Computed values

| Crystal | Space group | Case | Theory | Remark | Result | expt. |
|---|---|---|---|---|---|---|
| Au2KAsO4 | I222 | - | DFT (r2SCAN) | - | directionally averaged hole effective mass (harmonic mean) 0.809 m0; modulus of rigidity (Hill average) 6.68 GPa; Young's modulus (Voigt–Reuss–Hill average) 18.82 GPa; ν_VRH 0.407; longitudinal wave speed c_L in a polycrystal 2.491 km s⁻¹ | - |
| Na2H11PO8 | Pmn21 | -1.5% uniaxial strain along [100] | OFR2 | - | calculated minimum direct band gap 5.458 eV | - |
| GaFe6Si | P-6m2 | - | DFT-PBEsol | - | calculated band-gap energy 0.0 eV | - |
| α-CW2 | P-3m1 | - | r²SCAN+rVV10 | - | density of states within about 0.2 eV of the Fermi energy 0.449 states/eV per atom; Fermi-surface average of v_F 7.174 10⁵ m/s | - |
| NbFePb2O6 | Fm-3m | uniaxial strain ∥ [110]: +2.4% | TPSS | not the ground state | maximum site-projected spin moment 4.035 μB | unstrained PbFe0.5Nb0.5O3 (alloy, rhombohedral perovskite, R3): ordered moment 0.8 μB (polycrystal, for Fe, 77 K, neutron diffraction) |
| chalcopyrite CuAlS2 | I-42d | -2% biaxial strain in the (110) plane | DFT (r2SCAN) | - | mean atomic volume 18 A^3/atom | unstrained CuAlS2 (I-42d): volume 18.38 Å³/atom (diffraction) |
| CdSb2 | I4_122 | - | MS-B86bl | - | mean atomic volume 32 A^3/atom | - |
| CuFeSb2O6 | R3 | constrained to the FeCuBi2O6 lattice | DFT-PBEsol | - | net magnetization 0.5 μ_B/atom | - |
| ScHfCu4Ga2 | P4/mmm | - | DFT-PBEsol | - | density of states within about 0.2 eV of the Fermi energy 0.621 states/eV per atom | - |
| WTl4O5 | I4 | - | SevenNet-l3i5 (machine-learned potential) | doubtful; without LO-TO splitting | highest phonon wavenumber at q = 0 (without LO–TO splitting) 678 cm^-1 | - |
| AgCu2 | C2/m | - | PET-OMat-S (machine-learned potential) | - | mean atomic volume 14 A^3/atom | - |
| Ti2SiN | R-3m | constrained to the Ti2GeN lattice | r²SCAN+SOC | - | density of states within about 0.2 eV of the Fermi energy 0.697 states/eV per atom; Fermi-surface average of v_F 3.959 10⁵ m/s | - |
| Y2CI2 | P-3m1 | - | BEEF-vdW | - | mean atomic volume 29 A^3/atom | - |
| RhHfSr2O6 | Fm-3m | pressurized to 10 GPa | DFT-PBEsol | - | density of states within about 0.2 eV of the Fermi energy 0.470 states/eV per atom | - |
| CoW4Nb5 | P4/mmm | ε_biax = +3% in the (100) plane | GAM | not the ground state; doubtful | density of states within about 0.2 eV of the Fermi energy 0.816 states/eV per atom | - |
| hafnium germanate (HfGeO4) | I4_1/amd | - | DFT-PBEsol | - | directionally averaged hole effective mass (harmonic mean) 2.369 m0; modulus of rigidity (Hill average) 89.65 GPa; Young's modulus (Voigt–Reuss–Hill average) 235.8 GPa; c11 374.6 GPa; c12 80.57 GPa | - |